DFT results

Crystal & Symmetry & Case & Functional & Remark & Result & experimental value \\
\hline
BaMnSn & P4/nmm & - & PBEsol+SOC & - & largest local spin magnetic moment μ$_{spin}$ 3.872 Bohr magnetons; maximum magnitude of the site-projected orbital moment 0.023 Bohr magnetons & - \\
CrCl3 & R-3c & - & r2SCAN & - & largest local spin magnetic moment μ$_{spin}$ 2.776 Bohr magnetons & CrCl3 (R-3): ordered moment = 2.86 μB (for Cr, at 5.5 K, by neutron diffraction, on a single crystal) \\
RuLaBa2O6 & R-3, No. 148 & (0001) in-plane biaxial strain of +1.5% & LDA & not the ground state & largest local spin magnetic moment μ$_{spin}$ 1.840 Bohr magnetons & unstrained RuLaBa2O6 (P-1): ordered moment = 1.96 μB (powder, for Ru, neutron diffraction) \\
KFeI$_4$ & P$\bar{4}$ & - & TASK & - & largest local spin magnetic moment μ$_{spin}$ 3.844 Bohr magnetons & - \\